With PET-MAD-S 1.6 (machine-learned potential), we obtain for Cu2TlSe2 (space group I4/mmm) (+1.2% biaxial strain in the (100) plane) an E_strain of 1.164 meV per atom and a direction-averaged in-plane stress σip (positive for tension) of 0.730 GPa.

Calculations on lead palladium cobalt oxide (PbPdCo₂O₄) (space group P2/m, monoclinic) with PET-MAD-S 1.6 (machine-learned potential) yield a Hill-averaged shear modulus GH of 70.68 GPa and a Young's modulus (Voigt–Reuss–Hill average) of 187.7 GPa.

Calculations on rutile GeO2 (space group P42/mnm) (started as rutile) with PBEsol yield a frequency of the lowest Γ-point optical mode (negative values denote imaginary frequencies) of 150.7 cm^-1, a mean high-frequency relative permittivity of 4.404 and a zero-frequency electronic refractive index (directional average) of 2.099. In the lab, GeO2 (P42/mnm) shows an electronic permittivity of 4.1 (in the basal plane) and a refractive index of 2.016 (crystalline, 6-coordinated Ge, at 589 nm, mean over crystal directions if anisotropic).

Calculations on ordered HgSe₀.₅Te₀.₅ (space group R3m, rhombohedral) with PET-OMat-S (machine-learned potential) yield a Hill-averaged shear modulus GH of 14.39 GPa, a Young's modulus (Voigt–Reuss–Hill average) of 38.13 GPa, an elastic constant C11 of 59.45 GPa, an elastic constant C12 of 26.38 GPa, an elastic constant C13 of 22.39 GPa and an elastic constant C33 of 65.17 GPa.

With PBE+D3, we obtain for cubic boron phosphide (remark: without LO-TO splitting) a highest phonon wavenumber at q = 0 (without LO–TO splitting) of 812 cm^-1. In the lab, BP (F-43m) shows a highest zone-centre phonon of 794 cm⁻¹ (zinc blende, 300 K, Raman scattering).

With MACE-MPA-0 (machine-learned potential), we obtain for BaPbO2S (space group P4/mmm) an enthalpy of formation of -1.4 eV/atom.

Calculations on LaSn2Ge2 (space group P-3m1) with PBE yield a cell volume per atom of 28 Å³/atom.

Calculations on indium gallium oxide (InGaO₃) (space group R32, rhombohedral) with revPBE yield a cell volume per atom of 12 Å³/atom. In the lab, InGaO3 (P63/mmc) shows a volume of 11.42 Å³/atom (diffraction).

With SevenNet-l3i5 (machine-learned potential), we obtain for ordered AlTa₀.₅Nb₀.₅O₄ (space group Cm, monoclinic) a Hill-averaged shear modulus GH of 71.75 GPa, a Young's modulus (Voigt–Reuss–Hill average) of 189.5 GPa, an isotropic Poisson ratio (VRH) of 0.321, a longitudinal wave speed cL in a polycrystal of 7.244 km s⁻¹, a vt (polycrystal) of 3.720 km s⁻¹ and a Debye temperature from elastic constants of 539.3 K.

With PBEsol, we obtain for MgNi2O4 (space group Fd-3m) a cell volume per atom of 10 Å³/atom.

Calculations on PbCs₂GeCl₆ (space group P4/mmm, tetragonal) with PET-OMat-S (machine-learned potential) yield a Hill-averaged shear modulus GH of 10.78 GPa, a Young's modulus (Voigt–Reuss–Hill average) of 28.02 GPa, an elastic constant C11 of 50.47 GPa, an elastic constant C12 of 9.80 GPa, an elastic constant C13 of 9.75 GPa and an elastic constant C33 of 50.04 GPa.

With PBEsol, we obtain for ordered Mg₀.₂₅Cd₀.₅Hg₀.₂₅Te (space group Pm, monoclinic) (-2.25% uniaxial strain along [010], other dimensions held) a hole eff. mass (directional harmonic avg.) of 0.155 m_0, an E_strain of 3.715 meV per atom and a uniaxial normal stress (compression negative) of -1.470 GPa.

With Stillinger-Weber (force field), we obtain for Cd2ZnTe3 (space group I-4m2) (-2% biaxial strain in the (001) plane) a cell volume per atom of 31 Å³/atom.

Calculations on lithium niobium sulfide (LiNbS₂) (space group P3m1, trigonal) with PBE (remark: doubtful: it includes the strain energy of another functional's geometry) yield an E − E(P63/mmc ordering) of 221.1 meV per atom.

Calculations on Sb₅Ga₂N₇ (space group R3m, rhombohedral) with PET-OMat-S (machine-learned potential) (remark: doubtful: it relaxed to a cell whose proportions differ from the given one's by over 8%; without LO-TO splitting) yield a highest phonon wavenumber at q = 0 (without LO–TO splitting) of 624 cm^-1.

With WC, we obtain for a freestanding sheet of ordered W₀.₅Mo₀.₅Se₁.₅Te₀.₅ (remark: doubtful) an ionization potential (IP) of 5.3 eV.

Calculations on intermetallic PdPt₂ (space group P6₃/mmc, hexagonal) (on the lattice of PdNi2) with PBE yield a density of states within about 0.2 eV of the Fermi energy of 1.377 states/eV per atom.

With r2SCAN, we obtain for Ba2ZrPbO6 (space group I4/m) (+1.6% biaxial strain in the (001) plane, other dimensions held) an average electron effective mass of 0.37 m_0.

With PBEsol+U, we obtain for CdV2P4O14 (space group P-1) a cell volume per atom of 12 Å³/atom. Measurements on it find a volume of 11.79 Å³/atom (diffraction).

With PBEsol, we obtain for hafnium ruthenium chromium nitride (HfRuCrN₃) (space group I4mm, tetragonal) a net magnetization of 0.4 μ_B/atom.

Calculations on copper selenate (space group Cmcm, orthorhombic) with PBE+U yield a max. atomic spin moment ms of 0.774 μB. In the lab, CuSeO4 (Pnma) shows an ordered moment of 0.9 μB (for Cu, 7.2 K).

With PBE, we obtain for nickel gallate (space group R3m, rhombohedral) a lattice parameter along the a axis of 5.942 angstrom, a c-axis lattice parameter of 14.57 angstrom, a mass density of 5.862 g/cc, a ⟨dNN⟩ of 1.958 angstrom, a shortest Ni–X distance (X in the first shell) of 1.950 angstrom and a d_max from Ni to its first coordination shell of 2.099 angstrom.

With rigid-ion Morse (force field), we obtain for magnesium manganese oxide (MgMnO₂) (space group R3̄m, rhombohedral) (remark: not the ground state; without LO-TO splitting) a highest phonon wavenumber at q = 0 (without LO–TO splitting) of 649 cm^-1.

With PBE, we obtain for NiBrI (space group R3m, rhombohedral) (+3% biaxial strain in the (0001) plane, other dimensions held) a net magnetization of 0.0 μ_B/atom.

With PET-OMat-S (machine-learned potential), we obtain for Nb₄BPTe₂ (space group P3̄m1, trigonal) a cell volume per atom of 18 Å³/atom.

With vdW-DF-cx, we obtain for L21 AlFeCo₂ (+0.5% uniaxial strain along [001]) a calculated bandgap of 0.0 eV.

Calculations on wurtzite GaN (space group P63mc) (+4.5% shear strain between [1-100] and [0001]) with PBEsol yield a frequency of the lowest Γ-point optical mode (negative values denote imaginary frequencies) of 137.4 cm^-1.

With vdW-DF-C09, we obtain for GaIn₄N₂As₃ (space group R3m, rhombohedral) a cell volume per atom of 22 Å³/atom.

With rigid-ion Morse (force field), we obtain for SrZnSi2O6 (space group C2/c) a Hill-averaged shear modulus GH of 56.78 GPa, a Young's modulus (Voigt–Reuss–Hill average) of 145.3 GPa, an isotropic Poisson ratio (VRH) of 0.279, a longitudinal wave speed cL in a polycrystal of 6.546 km s⁻¹, a vt (polycrystal) of 3.623 km s⁻¹ and a Debye temperature from elastic constants of 529.1 K.

Calculations on ordered In₀.₂₅Ga₀.₇₅N (space group Pm, monoclinic) (+2% uniaxial strain along [010], other dimensions held) with LDA yield a hole eff. mass (directional harmonic avg.) of 0.265 m_0.

Calculations on intermetallic PtAl₄ (space group I4/m, tetragonal) with revPBE yield a density of states within about 0.2 eV of the Fermi energy of 0.378 states/eV per atom.

Calculations on intermetallic AlSn (space group P6̄m2, hexagonal) with PET-OMAD-S (machine-learned potential) yield a cell volume per atom of 24 Å³/atom.